FePtNi6 [No. 225] was studied in MACE-MPA-0 (machine-learned potential), where its longitudinal speed of sound in a polycrystal equals 5.674 km/s, its transverse speed of sound in a polycrystal equals 2.991 km/s and its elastic Debye temperature equals 437.6 K.

rock-salt zinc telluride [No. 225] was studied in CHGNet 0.3.0 (machine-learned potential), where its longitudinal speed of sound in a polycrystal equals 2.962 km/s, its transverse speed of sound in a polycrystal equals 1.250 km/s and its elastic Debye temperature equals 145.4 K. When ZnTe (F-43m) is measured, the longitudinal speed of sound is 3.8 km/s (298 K) and the Debye temperature is 220 K (from elastic constants, from measured elastic constants).

Within PET-MAD-S 1.6 (machine-learned potential), Au (gold) [No. 225] is found to have a longitudinal speed of sound in a polycrystal of 2.834 km/s, a transverse speed of sound in a polycrystal of 1.097 km/s and an elastic Debye temperature of 141.7 K. As measured, it has a longitudinal speed of sound of 3.24 km/s (approximate), a transverse speed of sound of 1.2 km/s (polycrystal, 295 K) and a Debye temperature of 162 K (calorimetric, limit T to 0 K).

Within PET-OMat-S (machine-learned potential), Sc3BSn [No. 221] is found to have a longitudinal speed of sound in a polycrystal of 6.438 km/s, a transverse speed of sound in a polycrystal of 3.979 km/s and an elastic Debye temperature of 479.8 K.

Within PET-OMat-S (machine-learned potential), YbNiSb [F-43m] is found to have a longitudinal speed of sound in a polycrystal of 4.309 km/s, a transverse speed of sound in a polycrystal of 2.537 km/s and an elastic Debye temperature of 305.4 K.

Within GGA-PBEsol, rock-salt indium nitride [No. 225] is found to have a longitudinal speed of sound in a polycrystal of 6.123 km/s, a transverse speed of sound in a polycrystal of 3.511 km/s and an elastic Debye temperature of 499.4 K. Measurements on InN (P63mc) find a Debye temperature of 660 K (calorimetric, fit over narrow temperature range, heat capacity Debye fit).

LiBF4 (lithium tetrafluoroborate) [No. 215] was studied in PET-MAD-S 1.6 (machine-learned potential), where its longitudinal speed of sound in a polycrystal equals 5.250 km/s, its transverse speed of sound in a polycrystal equals 2.862 km/s and its elastic Debye temperature equals 444.4 K.

Within MACE-MPA-0 (machine-learned potential), Cs4CaPb3Br12 [No. 229] is found to have a longitudinal speed of sound in a polycrystal of 2.721 km/s, a transverse speed of sound in a polycrystal of 1.415 km/s and an elastic Debye temperature of 135.2 K.

Within SevenNet-l3i5 (machine-learned potential), Cr4GaSe8 [F-43m] is found to have a longitudinal speed of sound in a polycrystal of 3.828 km/s, a transverse speed of sound in a polycrystal of 2.059 km/s and an elastic Debye temperature of 245.0 K.

Within vdW-DF, LiMg [No. 123] is found to have a longitudinal speed of sound in a polycrystal of 6.027 km/s, a transverse speed of sound in a polycrystal of 3.645 km/s and an elastic Debye temperature of 436.8 K.

Within SevenNet-l3i5 (machine-learned potential), V6FePd [No. 200] is found to have a longitudinal speed of sound in a polycrystal of 6.048 km/s, a transverse speed of sound in a polycrystal of 2.748 km/s and an elastic Debye temperature of 389.8 K.

Within GGA-PBEsol, Ga3As2Sb [No. 156] (remark: doubtful: the k-mesh, or the interpolation on it, may be too coarse) is found to have a longitudinal speed of sound in a polycrystal of 4.390 km/s, a transverse speed of sound in a polycrystal of 2.429 km/s and an elastic Debye temperature of 276.9 K.

Al3P2As [Imm2] was studied in LDA, where its longitudinal speed of sound in a polycrystal equals 7.100 km/s, its transverse speed of sound in a polycrystal equals 4.024 km/s and its elastic Debye temperature equals 484.9 K.

Within PET-MAD-S 1.6 (machine-learned potential), half-Heusler HfPdSn [No. 216] is found to have a longitudinal speed of sound in a polycrystal of 4.394 km/s, a transverse speed of sound in a polycrystal of 2.401 km/s and an elastic Debye temperature of 288.8 K.

SrBaRu2O6 [No. 225] was studied in PET-OMat-S (machine-learned potential), where its longitudinal speed of sound in a polycrystal equals 6.006 km/s, its transverse speed of sound in a polycrystal equals 3.162 km/s and its elastic Debye temperature equals 448.6 K.

Within EAM (force field), AgAu3 [No. 221] (in the CuAu3 lattice) is found to have a longitudinal speed of sound in a polycrystal of 3.917 km/s, a transverse speed of sound in a polycrystal of 1.649 km/s and an elastic Debye temperature of 221.7 K.

Ru3Ge [No. 221] was studied in PET-OMat-S (machine-learned potential), where its longitudinal speed of sound in a polycrystal equals 4.896 km/s, its transverse speed of sound in a polycrystal equals 1.480 km/s and its elastic Debye temperature equals 207.5 K.

Within PET-MAD-S 1.6 (machine-learned potential), iron pyrite (FeS2) is found to have a longitudinal speed of sound in a polycrystal of 7.962 km/s, a transverse speed of sound in a polycrystal of 4.948 km/s and an elastic Debye temperature of 688.4 K. In experiments on it, the longitudinal speed of sound is 8000 m/s (pyrite, average P-wave velocity of mineral), the transverse speed of sound is 5.18 km/s (pyrite) and the Debye temperature is 645 K (calorimetric, from T^3 region of heat capacity).

Within GGA-PBEsol, In5AlP4As2 [No. 8] is found to have a longitudinal speed of sound in a polycrystal of 4.775 km/s, a transverse speed of sound in a polycrystal of 2.599 km/s and an elastic Debye temperature of 293.9 K.

Within GGA-PBEsol, Ga5NP3As [No. 44] is found to have a longitudinal speed of sound in a polycrystal of 5.886 km/s, a transverse speed of sound in a polycrystal of 3.374 km/s and an elastic Debye temperature of 421.8 K.

Within GGA-PBEsol, zinc-blende copper(I) chloride [No. 216] (remark: doubtful) is found to have a longitudinal speed of sound in a polycrystal of 4.270 km/s, a transverse speed of sound in a polycrystal of 1.522 km/s and an elastic Debye temperature of 194.8 K. Experimentally, CuCl (F-43m) has a longitudinal speed of sound of 3.512 km/s (zincblende, Hill average from single-crystal stiffnesses, ultrasonic pulse), a transverse speed of sound of 1.456 km/s (zincblende, Hill average from single-crystal stiffnesses, ultrasonic pulse) and a Debye temperature of 180.4 K (from elastic constants).

Fe (iron) [No. 225] was studied in PET-OMat-S (machine-learned potential), where its longitudinal speed of sound in a polycrystal equals 5.188 km/s, its transverse speed of sound in a polycrystal equals 3.335 km/s and its elastic Debye temperature equals 500.7 K. Measurements on Fe (Im-3m) find a longitudinal speed of sound of 5960 m/s (298 K, Armco iron) and a transverse speed of sound of 3.26 km/s (polycrystal). Measurements on Fe (phase not stated) find a Debye temperature of 467 K (calorimetric, approximate high-temperature limit).

cubic antiperovskite MgCNi3 was studied in MACE-MPA-0 (machine-learned potential), where its longitudinal speed of sound in a polycrystal equals 6.375 km/s, its transverse speed of sound in a polycrystal equals 3.290 km/s and its elastic Debye temperature equals 492.0 K. In experiments on it, the Debye temperature is 287 K (cubic antiperovskite, ceramic, calorimetric, specific heat at 8 T).

Within MACE-MPA-0+D3(BJ) (machine-learned potential), Mg4HfSiO8 [F-43m] is found to have a longitudinal speed of sound in a polycrystal of 7.232 km/s, a transverse speed of sound in a polycrystal of 3.859 km/s and an elastic Debye temperature of 584.8 K.